DFT results

Crystal & Symmetry & System & Method & Remark & Result & measured \\
\hline
rutile tungsten dioxide & - & - & AM05 & - & DOS near E$_F$ (about ±0.2 eV) 0.283 states/eV per atom & - \\
Si$_2$CO$_6$ & No. 5 & - & PBE+D3 & - & electron effective mass 0.53 mₑ & - \\
TaCr3O8 & Pc & - & PBE+U & - & ΔE$_f$ -2.42 eV per atom & - \\
ordered ScGa$_{0.5}$Al$_{0.5}$O$_3$ & No. 8 & - & MACE-MPA-0 (machine-learned potential) & - & volume 11.1 A^3/atom & - \\
hcp Y & P63/mmc & +1.2% biaxial strain in the (0001) plane & PET-OMat-S (machine-learned potential) & - & volume 33.4 A^3/atom & unstrained Y (P63/mmc): volume 33.01 Å³/atom (diffraction) \\
In3GaSe3S & - & sheet, +1.2% biaxial strain in its plane & GGA-PBE & doubtful & orientationally averaged effective hole mass (harmonic average) 3.277 mₑ & - \\
Y$_2$MoN$_2$O$_2$ & No. 187 & - & MACE-MPA-0 (machine-learned potential) & without LO-TO splitting & top zone-centre optical mode 463 cm^-1 & - \\
TiNbC$_2$ & No. 123 & - & revPBE & - & c$_{13}$ 108.9 GPa; c$_{33}$ 604.1 GPa; c$_{44}$ 183.8 GPa; Poisson's ratio (Voigt–Reuss–Hill average) 0.200; polycrystalline longitudinal sound velocity 9.325 km s⁻¹; transverse sound velocity v$_t$ of the polycrystalline aggregate 5.714 km s⁻¹ & - \\
GdAu & Pm-3m & at 4 GPa & DFT-LDA & doubtful & DOS near E$_F$ (about ±0.2 eV) 0.930 states/eV per atom; Fermi velocity averaged over the Fermi surface 4.318 10⁵ m/s; spin polarization near the Fermi level -26.32 % & - \\
K2Te & Fm-3m & +2.25% shear strain between [001] and [110] & PET-MAD-S 1.6+D3(BJ) (machine-learned potential) & - & strain energy 0.399 meV/atom; shear stress τ 0.140 GPa & - \\
ordered InGa$_{0.5}$Al$_{0.5}$O$_3$ & No. 187 & under biaxial strain of -4.5% in the (0001) plane, other dimensions fixed & GW (G₀W₀@PBE) & - & calculated band gap 4.04 eV & - \\
KBiTi2O6 & P4/mmm & - & GGA-PBE & - & ΔE$_f$ -2.37 eV per atom & - \\
K$_3$Cl$_2$Br & No. 164 & (0001) plane strained biaxially by +1% & SCAN & - & calculated E$_g$ (direct) 5.413 eV & - \\
SnO (tin monoxide) & - & freestanding sheet & MS2 & - & calculated band gap 3.19 eV & - \\
Sr$_2$Ca$_2$Mn$_2$O$_7$ & No. 14 & - & PBE+U & - & volume 14.1 A^3/atom & - \\
AuGaSbCl & No. 160 & 1.5 GPa & r²SCAN & - & DOS near E$_F$ (about ±0.2 eV) 0.417 states/eV per atom; Fermi velocity averaged over the Fermi surface 6.427 10⁵ m/s & - \\